Q: What does OFR2 give for tetragonal PbGeTe₄ (I422, #97)?
A: The average DOS within approximately ±0.2 eV of the Fermi level is 0.169 states/eV per atom.

Q: What does HISS give for tetragonal LaYS₂ (P4/mmm, #123)?
A: The average DOS within approximately ±0.2 eV of the Fermi level is 0.424 states/eV per atom, the Fermi-surface average of vF is 8.665 10⁵ m/s, the G_Hill is 47.07 GPa, the E_VRH is 121.3 GPa, the elastic constant C11 is 155.5 GPa and the elastic constant C12 is 102.8 GPa.

Q: What does WC give for cubic Li₃Ga (Fm3̄m, #225)?
A: The average DOS within approximately ±0.2 eV of the Fermi level is 0.400 states/eV per atom and the Fermi-surface average of vF is 8.031 10⁵ m/s.

Q: What does r2SCAN+SOC give for hexagonal HfCu₂ (P6/mmm, #191)?
A: The average DOS within approximately ±0.2 eV of the Fermi level is 0.461 states/eV per atom and the Fermi-surface average of vF is 4.668 10⁵ m/s.

Q: What does vdW-DF3-opt1 give for orthorhombic K₂AuBr₂Cl₂ (Cmmm, #65) (-1.5% (001) biaxial strain)?
A: The average DOS within approximately ±0.2 eV of the Fermi level is 0.388 states/eV per atom, the strain energy is 1.754 meV per atom and the average in-plane stress (tensile positive) is -0.670 GPa.

Q: What does HSE03 give for hexagonal Y₃LiAl₃Ge₂ (P6̄2m, #189)?
A: The average DOS within approximately ±0.2 eV of the Fermi level is 0.342 states/eV per atom.

Task: estimate the DFT (LDA) result for tetragonal TaIr₄Al₅ (P4/mmm, #123).
Answer: average DOS within approximately ±0.2 eV of the Fermi level 0.256 states/eV per atom

Q: What does DFT (PBEsol) give for manganese aluminum boride MAB phase?
A: The average DOS within approximately ±0.2 eV of the Fermi level is 0.538 states/eV per atom, the spin polarisation near the Fermi level is 19.30 % and the maximum spin magnetic moment on a single atom is 0.351 μB.
When it is measured, the ordered moment is 0.71 μB (for Mn, 1.6 K, neutron powder diffraction).